## marcasite-type RuSb2
PBEsol results
lattice parameter a: 5.956 Å
unit-cell edge length b: 6.661 Å
lattice constant c: 3.176 Å
density ρ: 9.083 g/cc
mean nearest-neighbor separation: 2.615 Å
measured: a = 5.951, b = 6.674, c = 3.179 Å (diffraction, on the paper's own axes), density = 9.063 g/cm³ (loellingite, 298 K)

## Ge5Si2C (P3m1), -1.5% uniaxial strain along [11-20]
LDA results
V/N: 18.4 Å³ per atom

## KHg3NiF9 (P-6c2)
PBE+U results
largest single-site spin moment (m_max): 1.840 μ_B

## Ga2AlAs3 (Imm2), +4.5% biaxial strain in the (001) plane, other dimensions held
PET-OMat-S (machine-learned potential) results
E(ε) − E(0): 38.40 meV atom⁻¹
mean in-plane stress σ∥ (positive = tensile): 5.216 GPa

## CuPt-ordered In0.5Ga0.5P (R3m, no. 160), +1% isotropic strain within the (0001) plane
PET-OMAD-S (machine-learned potential) results
remark: without LO-TO splitting
top zone-centre optical mode: 341 cm⁻¹
measured: unstrained In0.5Ga0.5P (alloy, F-43m): highest zone-centre phonon = 372 cm⁻¹ (infrared transmission)

## TaSbO5 (I4mm, no. 107), at p = 8 GPa
r2SCAN results
remark: doubtful
hole eff. mass (directional harmonic avg.): 1.435 mₑ

## Na2ZrWS4 (P-6m2, no. 187)
PBE results
V/N: 19.0 Å³ per atom

## Ni2Ge (Pnma), -1% biaxial strain in the (100) plane
PBE results
mean density of states in a window of roughly ±0.4 eV centred on EF: 0.472 states/eV per atom
E(ε) − E(0): 1.407 meV atom⁻¹
mean in-plane stress σ∥ (positive = tensile): -2.024 GPa